Calculated properties

TaPt3 (Fm-3m, no. 225) by DFT-HSE06 => density of states within about 0.2 eV of the Fermi energy 0.674 states/eV per atom, average band velocity magnitude at E_F 5.207 10⁵ m/s, c11 157.6 GPa, c12 329.2 GPa, c44 149.5 GPa
Zn2SnSiSb4 (I-4) by PET-OMAD-S (machine-learned potential) => lowest zone-center optical phonon frequency (negative if imaginary) 50.24 cm^-1
Ni7Pt (P4/mmm, no. 123) by SevenNet-0 (machine-learned potential) => volume per atom 11.5 Å^3/atom
Sr2CuF6 (Cmce, no. 64), +1% uniaxial strain along [100] by DFT-r2SCAN => volume per atom 15.0 Å^3/atom; vs experiment: unstrained Sr2CuF6 (Cmce): volume 14.88 Å³/atom (diffraction)
BiInO3 (Pna21), +1.5% biaxial strain in the (100) plane by DFT-PBEsol => volume per atom 14.2 Å^3/atom; vs experiment: unstrained BiInO3 (Pna21): volume 13.99 Å³/atom (diffraction)
alpha-CO by r2SCAN+D3(BJ) => volume per atom 19.9 Å^3/atom
USn (R-3m, no. 166) by DFT-HSE06 (remark: doubtful: it relaxed to a cell whose proportions differ from the given one's by over 8%) => density of states within about 0.2 eV of the Fermi energy 0.581 states/eV per atom, spin polarization ratio near the Fermi energy 0.49 %, maximum local spin moment 2.054 μ_B
Sc4Ag2TlAl (R-3m, no. 166) by BEEF-vdW => volume per atom 21.3 Å^3/atom
ZrNi2Cu3 (P6/mmm, no. 191) by DFT-r2SCAN => crystal density 8.429 g/cm^3, average distance from each atom to its closest neighbor 2.455 Å, a 4.740 Å, lattice parameter c 4.043 Å, mean bond length between the Cu site and its 8 nearest neighbours 2.405 Å
HfZrIr2Co2In2 (P-4m2, no. 115) by MACE-MPA-0 (machine-learned potential) => modulus of rigidity (Hill average) 47.83 GPa, Hill-averaged Young's modulus 131.3 GPa, c11 270.9 GPa, c12 79.86 GPa, c13 162.2 GPa, c33 193.0 GPa
CuMoO4 (Cmcm, no. 63), +2.4% uniaxial strain along [100] by DFT-HSE06 => volume per atom 13.2 Å^3/atom; vs experiment: unstrained CuMoO4 (P-1): volume 11.13 Å³/atom (diffraction)
Ta2W6NbMo (Amm2) by DFT-r2SCAN => E_f -0.07 eV/atom